{"formula": "beta-MoSi₂", "sg": "P6₂22", "xc": "PBEsol", "lattice parameter along the a axis [angstrom]": 4.573, "cell parameter along the c axis [angstrom]": 6.565, "crystallographic density Dx [g/cc]": 6.373, "⟨dNN⟩ [angstrom]": 2.551, "lab value": "a = 4.64 Å, density 6.29 g/cm³ (C40, hexagonal, X-ray)"}
{"formula": "VTiCa₂O₆", "sg": "P4/mmm", "xc": "PET-OMat-S (machine-learned potential)", "remark": "without LO-TO splitting", "highest-frequency Γ mode without LO–TO splitting [cm-1]": 725}
{"formula": "Al₄Sb₃Bi", "sg": "Pmm2", "xc": "MACE-MPA-0 (machine-learned potential)", "GH [GPa]": 22.61, "E_VRH [GPa]": 59.25}
{"formula": "Cs5Cl3Br2", "sg": "Cmmm", "xc": "MACE-MPA-0 (machine-learned potential)", "min. optical phonon freq. at Γ (imag. as negative) [cm-1]": 18.55}
{"formula": "AlFe₂W", "sg": "Fm3̄m", "xc": "PBE", "remark": "not the ground state", "lattice parameter along the a axis [angstrom]": 5.851, "crystallographic density Dx [g/cc]": 10.69, "⟨dNN⟩ [angstrom]": 2.534}
{"formula": "As₂Pb₂O₇", "sg": "Fd3̄m", "xc": "r2SCAN+rVV10", "remark": "doubtful: it includes the strain energy of another functional's geometry", "enthalpy of formation [eV per atom]": -1.23}
{"formula": "AuBSi", "sg": "P6₃/mmc", "xc": "LDA", "V/N [Å³ per atom]": 13.5}
{"formula": "ZnGeO₂", "sg": "Cmc2₁", "case": "lattice fixed to that of SnGeO₂", "xc": "rev-vdW-DF2", "electron effective mass m* [m_0]": 0.75}
{"formula": "Lu4PdGe8", "sg": "Pmm2", "case": "at 2.5 GPa", "xc": "LDA", "density of states within about 0.4 eV of the Fermi energy [states/eV per atom]": 0.339}
{"formula": "SnSiC₂", "sg": "P3m1", "case": "-3% [0001] uniaxial strain, lateral dimensions fixed", "xc": "PBEsol", "directionally averaged hole effective mass (harmonic mean) [m_0]": 0.497, "total energy per atom referenced to zero strain [meV atom⁻¹]": 16.27, "σ_uniaxial (tensile > 0) [GPa]": -13.23}
{"formula": "Fe₄WTa", "sg": "P3̄m1", "xc": "PBE", "V/N [Å³ per atom]": 12.6}
{"formula": "Bi₂SnPb", "sg": "P3m1", "case": "+1.5% equibiaxial strain in (0001), other strain components zero", "xc": "PBE", "calculated band gap Eg [eV]": 0.00}